Computed values

## NaMgAs [P4/nmm], +0.75% uniaxial strain along [001]
DFT (PBE) results
remark: without LO-TO splitting
ω_max(Γ): 304 cm-1

## SiC [Cm, No. 8]
DFT-LDA results
electronic density of states near the Fermi level (within about 0.2 eV): 0.217 states/eV per atom

## InGaS2 [P-6m2, No. 187], +4.5% biaxial strain in the (0001) plane, other dimensions held
optB88-vdW results
elastic strain energy: 31.12 meV per atom
average in-plane normal stress (+ tensile, − compressive): 3.997 GPa

## ZrGe2SiO8 [Cmmm, No. 65], +0.8% biaxial strain in the (001) plane
DFT (PBEsol) results
calculated bandgap: 2.10 eV

## Ge5SSeTe3 [I4mm, No. 107]
LAK results
calculated bandgap: 0.26 eV

## GaSb [Pa-3, No. 205]
DFT (PBEsol) results
V/N: 26.0 Å3/atom

## CdHgTe2 [P4/mmm], +1.5% uniaxial strain along [001], other dimensions held
DFT-LDA results
average nearest-neighbor distance ⟨dNN⟩: 2.978 angstrom
shortest Cd–neighbor distance in the first coordination shell: 2.978 angstrom
maximum distance from Cd to its first-shell neighbors: 3.020 angstrom

## Ba3ZrNb2O9 [P4/mmm, No. 123]
DFT (PBEsol) results
D_calc: 6.647 g cm⁻³
average nearest-neighbor distance ⟨dNN⟩: 2.213 angstrom
a: 4.107 angstrom
cell parameter along the c axis: 12.34 angstrom
average nearest-neighbor distance at the 6-coordinate Nb site: 2.045 angstrom

## hexagonal WC
PET-OMat-S (machine-learned potential) results
elastic stiffness constant C44: 251.6 GPa
νH: 0.216
polycrystalline longitudinal elastic wave velocity vl: 6.886 km/s
S-wave velocity of the polycrystalline material: 4.146 km/s
elastic Debye temperature θD: 621.9 K
experiment: C44 = 328 GPa (single crystal, ultrasonic pulse-echo), Poisson's ratio = 0.194, longitudinal speed of sound = 6655 m/s, transverse speed of sound = 4.3 km/s (ceramic, hot-pressed, 2.8 wt% W2C, about 1% porosity), Debye temperature = 621 K (calorimetric, per gram-atom basis, average or preferred value, low-temperature heat capacity)

## Sc2GaAl3N6 [Cm, No. 8]
optB88-vdW results
formation enthalpy: -1.46 eV atom⁻¹

## wurtzite GaAs, +1.5% uniaxial strain along [0001], other dimensions held
MACE-MPA-0+D3(BJ) (machine-learned potential) results
elastic strain energy: 2.497 meV per atom
uniaxial normal stress (compression negative): 2.272 GPa

## In2GaN3 [Cm, No. 8], -1.5% biaxial strain in the (010) plane
PET-MAD-S 1.6 (machine-learned potential) results
V/N: 13.8 Å3/atom

## paraelectric LiNbO3 [R-3c, No. 167]
DFT (PBE) results
remark: doubtful: it includes the strain energy of another functional's geometry
formation enthalpy: -2.50 eV atom⁻¹
experiment: LiNbO3 (R3c): formation enthalpy = -1338 kJ/mol

## In4Te2SeS [P3m1, No. 156], +4.5% biaxial strain in the (0001) plane
PBE+D3(BJ) results
εzz (z normal to the (0001) plane): -3.716 %

## Pb3CdSSe3 [R3m], -1% biaxial strain in the (0001) plane
DFT (PBE) results
remark: doubtful
me*: 0.13 mₑ

## GaZnInO4 [R3m, No. 160], at 7.5 GPa
DFT (PBEsol) results
a: 3.272 angstrom
cell parameter along the c axis: 25.39 angstrom
D_calc: 6.642 g cm⁻³
average nearest-neighbor distance ⟨dNN⟩: 1.955 angstrom
average nearest-neighbor distance at the 4-coordinate Zn site: 1.957 angstrom
experiment: GaZnInO4 (amorphous): density = 5.9 g/cm³ (film, X-ray reflectivity)

## In2GaAl3N6 [P3m1]
DFT (PBE) results
V/N: 12.6 Å3/atom

## ScInN2 [R-3m, No. 166], +2% biaxial strain in the (0001) plane
WC results
calculated bandgap: 1.68 eV

## LiBiSn2O6 [P4/mmm]
HSE06@PBE results
calculated direct gap Eg,dir: 4.259 eV

## SiO2 [P3121, No. 152], +2.4% biaxial strain in the (0001) plane
r2SCAN meta-GGA results
lowest zone-center optical phonon frequency (negative if imaginary): 115.8 cm-1
relative permittivity εr (electronic contribution, averaged over directions): 2.331
n_avg (long-wavelength limit, mean over directions): 1.527
signed birefringence (nε − nω): 0.001
experiment: unstrained SiO2 (quartz (amethyst), P3121): size of the birefringence = 0.009 (single crystal); unstrained SiO2 (quartz, P3121): refractive index = 1.54 (rounded); unstrained SiO2 (α-quartz, P3121): electronic permittivity = 2.4

## fluorite CdF2 [Fm-3m], -4.5% uniaxial strain along [110], other dimensions held
DFT (PBEsol) results
uniaxial normal stress (compression negative): -7.660 GPa

## Al5B2N7 [R3m, No. 160], on the lattice of Ga5B2N7
r2SCAN meta-GGA results
average nearest-neighbor distance ⟨dNN⟩: 1.784 angstrom
average nearest-neighbor distance at the 4-coordinate Al site: 1.897 angstrom

## MgCd2MnS4 [Pm, No. 6], +1.8% shear strain between [100] and [001]
MACE-MPA-0 (machine-learned potential) results
elastic strain energy: 0.328 meV per atom
tangential stress: 0.240 GPa

## SnGeSi2O8 [Pmmm, No. 47], +0.8% uniaxial strain along [010]
HSE06@PBE results
calculated direct gap Eg,dir: 4.207 eV

## K2Na2OI2 [I4/mmm, No. 139]
PBE+D3(BJ) results
me*: 0.32 mₑ

## Pt7Cu3 [C2, No. 5]
PET-OMat-S (machine-learned potential) results
B0: 211 GPa

## Cs3Mn2NiF9 [R-3m, No. 166]
PBE+U results
largest local magnetic moment (spin contribution): 4.660 μB

## Zn2PI, freestanding sheet
r2SCAN meta-GGA results
calculated direct gap Eg,dir: 1.629 eV

## SnBiSbTe4, freestanding sheet
DFT (PBE) results
me*: 0.11 mₑ

## SiGe [P3m1, No. 156], +1% uniaxial strain along [0001]
GFN1-xTB (tight binding) results
remark: without LO-TO splitting
ω_max(Γ): 431 cm-1
experiment: Si0.5Ge0.5 (diamond-type random alloy, Fd-3m): highest zone-centre phonon = 490 cm⁻¹ (film, 300 K, Raman scattering)

## Al4TiC4 [P-3m1, No. 164], +3% uniaxial strain along [1-100], other dimensions held
DFT (PBE) results
average nearest-neighbor distance ⟨dNN⟩: 2.032 angstrom
shortest Al–neighbor distance in the first coordination shell: 1.938 angstrom
maximum distance from Al to its first-shell neighbors: 2.216 angstrom

## GeSi3C4 [P3m1, No. 156], -1.5% biaxial strain in the (0001) plane
DFT (PBEsol) results
remark: without LO-TO splitting
ω_max(Γ): 913 cm-1